Simulation summary

Within PBE, the (001) face of FeS$_2$Se$_2$Ti$_2$ [C2/m] (d$_{slab}$ = 10.5 Å) (remark: doubtful: it includes the strain energy of another functional's geometry) is found to have a surface energy of 1.15 J/m2.

Within vdW-DF-cx, the (010) face of monoclinic O$_2$Zr [P2$_1$/c] (d$_{slab}$ = 10.5 Å) is found to have a theoretical band gap of 2.26 eV. When bulk O2Zr (P21/c) is measured, the band gap is 5.5 eV.

Within MACE-MPA-0 (machine-learned potential), the (100) face of AsGaNiPd [Pmn2$_1$] (d$_{slab}$ = 3.5 Å) is found to have a surface energy of 0.83 J/m2.

The (010) surface of In3AsSb2 [Imm2] (13.5 Å film) was studied in HSE06, where its ionization potential equals 4.95 eV.

The (110) face of TaTe$_4$ [P4/mcc] (d$_{slab}$ = 9.2 Å) was studied in PBEsol, where its surface energy equals 0.23 J/m2.

The (111) face of fluorite-type NiSi$_2$ (d$_{slab}$ = 18.7 Å) was studied in WC, where its density of states within about 0.2 eV of the Fermi level equals 0.311 states/eV per atom.

Within PBEsol, the (010) surface of PtPdSi2 [Pmc21] (18.0 Å film) is found to have a work function of 4.83 eV.

A neutral Ag-on-Cu antisite in CuAgBr2 [P-4m2] (32-atom cell) was studied in r2SCAN, where its mean outward shift of the defect site's first shell of neighbours equals 0.235 Å and its largest shift of a host atom equals 0.237 Å.

Within PBE+D3(BJ), the neutral As vacancy in As$_2$Pd [I4/mmm] (27-atom simulation cell) is found to have a mean outward shift of the defect site's first shell of neighbours of -0.077 Å and a largest shift of a host atom of 0.157 Å.

WTeMoO9 [P3m1] was studied in PET-OMAD-S (machine-learned potential), where its volume equals 14.0 Å³/atom.

Within r2SCAN, a neutral Mo vacancy (site 2 of 2) in WMo3N4 [P-6m2] (32-atom cell) is found to have a mean outward shift of the defect site's first shell of neighbours of 0.000 Å and a largest shift of a host atom of 0.103 Å.

Within PBE, a neutral Mg-on-Au antisite in B2 AuMg [Pm-3m] (32-atom cell) is found to have a density of states within about 0.4 eV of the Fermi level of 0.295 states/eV per atom.